Q: What does PBEsol+DMFT give for FeCu2Al4 (R-3m)?
A: The largest lasting moment of a d shell in the paramagnet is 0.396 μB, the largest instantaneous moment of a d shell is 1.660 μB and the mass enhancement of the quasiparticles is 1.361.

Task: estimate the PET-OMat-S (machine-learned potential) result for AlFe6Si (#166) (remark: without LO-TO splitting).
Answer: highest zone-center phonon 371 cm⁻¹

Task: estimate the DFT-HSE06 result for BiCu2YO2Se2 (#35) (at 5 GPa).
Answer: calculated smallest direct gap 2.314 eV

Q: What does SG4 give for Zr2HfSe6 (#163) (remark: doubtful: it includes the strain energy of another functional's geometry)?
A: The energy relative to the P-31m order with 67% unlike pairs is 0.001 meV/atom.

Q: What does DFT-PBEsol give for Ruddlesden-Popper TiSr2O4 (#139) (+4.5% [110] uniaxial strain)?
A: The energy relative to the unstrained cell is 15.76 meV/atom and the uniaxial stress, positive in tension is 8.340 GPa.

Task: estimate the MACE-MPA-0 (machine-learned potential) result for Y4STe5 (#12).
Answer: formation energy -1.47 eV per atom

Q: What does DFT-r2SCAN give for TaCu3Se4 (#121)?
A: The hole mass (harmonic mean over directions) is 0.680 m_e.

Q: What does r2SCAN+D3(BJ) give for C10H10F6BrN2P (C2/m) (remark: doubtful)?
A: The electron effective mass is 2.93 electron masses.

Q: What does mBEEF give for zeta′-SnAu5 (under biaxial strain of -3% in the (0001) plane) (remark: doubtful: the k-mesh, or the interpolation on it, may be too coarse)?
A: The density of states within about 0.2 eV of the Fermi level is 0.286 states/eV per atom.

Task: estimate the DFT (LDA) result for C4H6 (#12) (under biaxial strain of -2.25% in the (001) plane).
Answer: energy relative to the unstrained cell 1.004 meV/atom and mean in-plane stress, positive in tension -0.981 GPa

Task: estimate the rVV10 result for C2H6IAs (#61).
Answer: hole mass (harmonic mean over directions) 2.760 m_e

Q: What does DFT-PBEsol give for CoRuMoNb (#216) (uniaxial ε_[111] = +2.4%, ε⊥ = 0)?
A: The calculated band gap is 0.00 eV.

Q: What does rigid-ion Morse (force field) give for SnAl2MgO6 (#146)?
A: The shear modulus (Hill average) is 95.04 GPa, the Young's modulus (Hill average) is 245.7 GPa, the elastic constant C11 is 374.8 GPa, the elastic constant C12 is 153.9 GPa, the elastic constant C13 is 106.9 GPa and the elastic constant C33 is 311.3 GPa.

Q: What does DFT-r2SCAN give for Mg2GeO4 (#12) (constrained to the Mg2SnO4 lattice) (remark: doubtful: a control may not isolate what it is meant to, or may not be quite as described)?
A: The onset of strong absorption (10 per μm) is 4.771 eV, the reflectance at 589 nm is 8.398 %, the refractive index at 589 nm is 1.816, the refractive index at 193 nm is 1.982 and the extinction coefficient at 193 nm is 0.363.
Experimentally, unstrained Mg2GeO4 (spinel, Fd-3m) has a refractive index of 1.768 (at 589 nm).

Q: What does DFT-HSE06 give for Fe6GaTl (P4/mmm) (remark: doubtful: it relaxed to a cell whose proportions differ from the given one's by over 8%)?
A: The magnetic moment is 2.22 μB per atom.

Task: estimate the DFT-r2SCAN result for In5Au6 (#12) (-3% [100] uniaxial strain).
Answer: density of states within about 0.4 eV of the Fermi level 0.320 states/eV per atom, energy relative to the unstrained cell 3.737 meV/atom and uniaxial stress, positive in tension -1.946 GPa

Task: estimate the PET-OMAD-S+D3(BJ) (machine-learned potential) result for Ca3Sr3As4P2 (#189).
Answer: volume 25.8 Å³ per atom

Q: What does DFT-r2SCAN give for CoIrGeSi3 (R3m)?
A: The density of states within about 0.2 eV of the Fermi level is 0.314 states/eV per atom, the shear modulus (Hill average) is 58.43 GPa, the Young's modulus (Hill average) is 156.9 GPa, the elastic constant C11 is 243.9 GPa, the elastic constant C12 is 136.9 GPa and the elastic constant C13 is 130.3 GPa.

Q: What does DFT-PBEsol give for LiAgIn2Se4 (Ama2)?
A: The volume is 26.7 Å³ per atom.

Q: What does optB88-vdW give for C16H8F2N2O2 (#14)?
A: The calculated band gap is 0.94 eV.
Experimentally, C16H8F2N2O2 (P21/c) has an optical gap of 1.66 eV (film, 20 nm, UV-vis absorption).

Q: What does DFT-r2SCAN give for L12 Pt3Sn (Pm-3m) (-2% uniaxial strain along [111])?
A: The volume is 16.2 Å³ per atom.
When unstrained Pt3Sn (Pm-3m) is measured, the volume is 16.00 Å³/atom (diffraction).

Task: estimate the PBEsol+SOC result for PtMn3 (#115) (under biaxial strain of +1.5% in the (100) plane).
Answer: density of states within about 0.4 eV of the Fermi level 1.062 states/eV per atom, largest spin moment on one atom 2.739 μB and largest orbital moment on one atom, in size 0.045 μB
Measurements on unstrained PtMn3 (phase not stated) find an ordered moment of 3 μB (for Mn, 77 K, atomically ordered).

Q: What does DFT-r2SCAN give for Bi2SnCd (#225) (at 3 GPa)?
A: The volume is 27.2 Å³ per atom.

Task: estimate the SevenNet-0 (machine-learned potential) result for CdBaCs2As2 (#49).
Answer: volume 40.1 Å³ per atom

Task: estimate the DFT-HSE06 result for MgCd3S4 (#166).
Answer: calculated band gap 1.68 eV

Q: What does DFT-PBEsol give for Ba3GeO (#221)?
A: The formation energy is -1.31 eV per atom.

Q: What does rev-vdW-DF2 give for ZrHfI4Cl2 (#5) (remark: doubtful)?
A: The density of states within about 0.2 eV of the Fermi level is 0.516 states/eV per atom.

Task: estimate the MS-PBEl result for Pt2HfS6 (#12) (remark: doubtful: it includes the strain energy of another functional's geometry).
Answer: formation energy -0.67 eV per atom

Q: What does MACE-MPA-0 (machine-learned potential) give for BiCd2SbO6 (#148) (remark: without LO-TO splitting)?
A: The highest zone-center phonon is 646 cm⁻¹.

Task: estimate the SG4 result for La2NOCl (#156).
Answer: elastic constant C33 84.88 GPa, elastic constant C44 35.09 GPa, Poisson's ratio (Hill average) 0.300, longitudinal speed of sound in a polycrystal 4.511 km/s, transverse speed of sound in a polycrystal 2.412 km/s and elastic Debye temperature 294.2 K

Q: What does GAM give for NaIn2Cl3 (Immm)?
A: The volume is 31.6 Å³ per atom.

Q: What does DFT-r2SCAN give for PdBaSiGe2 (#107) (+2.25% (001) biaxial strain, out-of-plane dimension fixed)?
A: The density of states within about 0.2 eV of the Fermi level is 0.391 states/eV per atom, the energy relative to the unstrained cell is 11.19 meV/atom and the mean in-plane stress, positive in tension is 3.725 GPa.